Calculated properties

r²SCAN run on La7PmBi7IO32 (space group P1), no spin finished: volume = 14.8 Å³/atom
r²SCAN run on NbHf6GdO16 (space group No. 1) finished: formation energy = -3.66 eV/atom
an optimally tuned hybrid with spin-orbit coupling run on AgHg2GaS4 (space group I-42m) finished: calculated band gap = 1.33 eV
r²SCAN run on CuSbF6 (space group No. 148) finished: volume = 14.9 Å³/atom
r2SCAN, against HSE06's band edges run on AlGaO3 (space group No. 161), fluorine in an interstitial position finished: defect's donor level, below the conduction-band bottom = 3.35 eV, defect's acceptor level, above the valence-band top = 2.52 eV, defect's deepest level, from the nearer band edge = 2.52 eV
r²SCAN run on Al3O3(PO4) (space group C2), (100) surface, another cut finished: surface energy = 2.42 J/m2
r²SCAN run on Nd2O2Se (space group P-3m1), (01-11) surface finished: surface energy = 0.67 J/m2
r²SCAN run on Lu2LiTe4 (space group No. 166) finished: formation energy = -1.30 eV/atom
HSE run on chalcopyrite SnBeP2 finished: net magnetic moment = 0.00 μB/atom
r²SCAN run on Lu2Zr11C12 (space group P-3) finished: bulk modulus = 197 GPa
HSE run on ordered CuIn0.5Ga0.5TeSe (space group No. 5) finished: calculated band gap = 0.98 eV
HSEsol run on K8Ba8Nb8TeS31 (space group Pm) finished: formation energy = -1.57 eV/atom
r2SCAN+rVV10 run on VSbI2 (space group No. 164) finished: density = 5.30 g/cm³, energy above competing phases = 25 meV/atom, cohesive energy = 3.27 eV/atom
r²SCAN run on W10Ge10Si9 (space group No. 81) finished: formation energy = -0.07 eV/atom
r2SCAN+rVV10 run on NaSnP (space group P3m1) finished: density = 3.79 g/cm³, cohesive energy = 3.10 eV/atom
r2SCAN+rVV10 run on PdBa2H4 (space group No. 1), (10-1) surface plane (remark: perhaps lowered by a distortion) finished: surface energy = 0.63 J/m2
HSE run on AlMgLiS3 (space group No. 9) finished: calculated band gap = 4.92 eV
r²SCAN run on SrCaW2O8 (space group I-4) finished: calculated band gap = 4.76 eV
r²SCAN run on Ba3H (space group No. 182) finished: volume = 45.0 Å³/atom
r²SCAN run on ordered InAs0.6P0.4 (space group No. 5) finished: density = 5.23 g/cm³, energy above competing phases = 3 meV/atom, cohesive energy = 3.12 eV/atom
PBEsol ΔSCF, scaled to measurement run on ordered CsSr0.5Ca0.5I3 (space group No. 14) finished: estimated energy of Ce³⁺'s lowest 4f-5d absorption = 3.46 eV
r²SCAN run on brownmillerite In2Ba2O5, (110) surface plane finished: surface energy = 0.99 J/m2
r2SCAN+rVV10 run on Ba4KRbO5 (space group No. 10) finished: net magnetic moment = 0.00 μB/atom
r²SCAN run on ReEuBa2O6 (space group No. 225) finished: largest atomic moment = 6.29 μB, magnetisation = 0.61 T, size of the spin polarisation at Fermi level = 100 %, lead of parallel spins over the best other order = 4 meV per magnetic atom
r2SCAN+rVV10 run on AgLa3Sb2Te2 (space group No. 9), (010) surface plane finished: surface energy = 0.85 J/m2
r²SCAN run on CoTcThSi2 (space group No. 119) finished: shear modulus = 86 GPa, Young's modulus = 219 GPa
HSE run on Cr5Ga2S8 (space group No. 12) finished: calculated band gap = 0.00 eV
the study of a defect in HSE06 (with r2SCAN's lattice and size correction) run on geikielite (TiMgO3) (space group No. 148), fluorine replacing oxygen finished: F's donor level below the conduction-band bottom, by HSE06 = 1.14 eV, defect's deepest level by HSE06, from the nearer band edge = 1.14 eV
r²SCAN run on Hf5MgN6 (space group No. 12) finished: density = 12.17 g/cm³, energy above competing phases = 22 meV/atom, cohesive energy = 7.02 eV/atom, states at Fermi level = 0.23 per eV per atom
r²SCAN run on La2SiO4Te (space group No. 57) finished: volume = 16.9 Å³/atom
r²SCAN run on IrNiP6 (space group No. 12) finished: largest atomic moment = 0.15 μB, magnetisation = 0.03 T, size of the spin polarisation at Fermi level = 17 %
r²SCAN run on Hf4Zr2SiN8 (space group I4/mmm) finished: formation energy = -1.68 eV/atom